How well do first-principles methods describe Ca4P2O (I4/mmm)?

Lattice constant c: experiment: 15.103 Å | calculated: DFT (PBEsol) 14.92 Å; DFT (PBE) 15.09 Å; r2SCAN meta-GGA 15.05 Å; DFT-LDA 14.73 Å
Lattice constant a: experiment: 4.497 Å | calculated: DFT-LDA 4.41 Å; r2SCAN meta-GGA 4.498 Å; DFT (PBEsol) 4.458 Å; DFT (PBE) 4.504 Å